Q: What does PBEsol give for BaMn2P2 in P-3m1?
A: The density of states within about 0.2 eV of the Fermi level is 0.725 states/eV per atom, the spin polarisation near the Fermi level is 6.80 % and the largest spin moment on one atom is 1.840 μB.
Experiment gives BaMn2P2 (I4/mmm) an ordered moment of 4.2 μB (for Mn, give or take 0.1, at a low temperature).

Q: What does rev-vdW-DF2 give for lead zirconate in P4mm ((001) biaxial strain, ε = +1%)?
A: The mean electron mass is 0.32 m_e.

Q: What does HSE06 give for YSc2GaN4 in R-3m?
A: The calculated smallest direct gap is 2.530 eV.

Task: estimate the PBEsol result for bcc ruthenium.
Answer: volume 14 Å³/atom
Experimentally, Ru (P63/mmc) has a volume of 13.57 Å³/atom (diffraction).